Simulation summary

Al6NbTi5 (Immm) was studied in DFT (r2SCAN), where its average volume per atom equals 16.1 Å³/atom.
a (1 1 0)-oriented CoMn2Sb surface (F-43m) (4.2 Å slab) was studied in PBEsol+DMFT, where its largest screened d-shell local moment in the paramagnetic phase equals 3.843 μB and its maximum instantaneous local moment of a d shell equals 3.936 μB.
a (0 1 0)-oriented CsAsH surface (C2/m) (8.5 Å slab) was studied in HSEsol, where its ionization energy equals 2.88 eV.
A neutral O vacancy (V_O) (site 1 of 2) in Zr2O (P-31m) (Zr-rich limit, 27-atom supercell) was studied in DFT (r2SCAN), where its defect formation energy equals 0.07 eV.
Within DFT (PBEsol), substitutional Ag on the Rh site (Ag_Rh) (4-fold site) in Al4CuRh3La2 (P-4m2) (substituted fraction x = 1/12) is found to have a substitutional energy of 1.17 eV.
AlNi2 (Pnma) was studied in DFT (r2SCAN), where its theoretical bandgap energy equals 0.00 eV.
Within DFT (r2SCAN), neutral antisite Si on the Pd sublattice (Si_Pd) (site 3 of 3) in NiPd3Si4 (Pm) (32-atom host supercell) is found to have an avg. 1NN radial relaxation around the defect (+ outward, − inward) of 0.025 angstrom and a largest displacement of a host atom of 0.457 angstrom.
A neutral I vacancy (V_I) (site 1 of 2) in BiTlNa2I6 (R3) (relative to the pure elements, supercell of 30 atoms) was studied in DFT (PBEsol), where its defect formation energy equals 2.24 eV.
Within TM, CoPSe (cobalt phosphoselenide) (Pca2_1) (remark: doubtful: it includes the strain energy of another functional's geometry) is found to have a ΔHf of -0.50 eV atom⁻¹.
InPd (C2/m) was studied in DFT (r2SCAN), where its ΔHf equals -0.57 eV atom⁻¹. Measurements on InPd (Pm-3m) find a formation enthalpy of -122.8 kJ/mol (powder, 320 K, liquid-tin solution calorimetry).
Within HISS, RuFeSc10 (P-1) is found to have a theoretical bandgap energy of 0.00 eV.
Al5Ga2InN8 (Pmm2) was studied in DD-r2SCANH, where its theoretical width of the largest electronic gap close to EF equals 3.826 eV and its theoretical HOMO-LUMO energy gap ΔEHL equals 3.826 eV.
Within DFT-LDA, the (11-20) surface of Mo2Ru3Ni (P-6m2) (8.2 Å film) is found to have a DOS within ~0.2 eV of EF of 1.179 states/eV per atom.
InAl2Se3 (C2/m) was studied in PET-OMAD-S+D3(BJ) (machine-learned potential), where its average volume per atom equals 24.4 Å³/atom.
A neutral Zn vacancy (V_Zn) (site 1 of 4) in Zn4CdMg2O7 (R3m) (42-atom host supercell) was studied in DFT (r2SCAN), where its net μ_spin per cell equals 2 μB and its maximum site-projected spin moment equals 0.414 μB.
Co2MnMo (P4/mmm) was studied in DFT (r2SCAN) (remark: doubtful), where its DOS within ~0.4 eV of EF equals 0.709 states/eV per atom, its spin polarization near the Fermi level equals 1.55 % and its maximum site-projected spin moment equals 3.271 μB.
Ca4MgAg (P4/mmm) was studied in DFT (PBEsol), where its DOS within ~0.4 eV of EF equals 0.903 states/eV per atom.
Within WC, a (1 0 0)-oriented Zn2Ni4La surface (I4/mmm) (9.3 Å slab) is found to have a DOS within ~0.2 eV of EF of 0.735 states/eV per atom.
Within r2SCAN-L, a neutral Hf vacancy (V_Hf) (site 3 of 3) in TiHf5C6 (P4/mmm) (48-atom host supercell) is found to have a DOS within ~0.4 eV of EF of 0.205 states/eV per atom.
Within r2SCAN+D3(BJ)-ATM, Ta4WRu3 (I4/mmm) is found to have a DOS within ~0.4 eV of EF of 0.806 states/eV per atom.
Within hybrid DFT (HSE06), WMoZr8Ge6 (I-42m) is found to have a theoretical bandgap energy of 0.00 eV.
Within DFT (PBEsol), CdNaRbTeSe (Ama2) is found to have a mean interatomic distance between selenium and its 4 nearest neighbouring atoms of 2.783 angstrom.
Within WC, V2GaB (R3m) is found to have a DOS within ~0.4 eV of EF of 0.498 states/eV per atom.
Within mBEEF, a (1 0 0)-oriented AlZnFe2 surface (I-4m2) (7.2 Å slab) (remark: doubtful: it includes the strain energy of another functional's geometry) is found to have a surface energy of 1.92 J/m^2.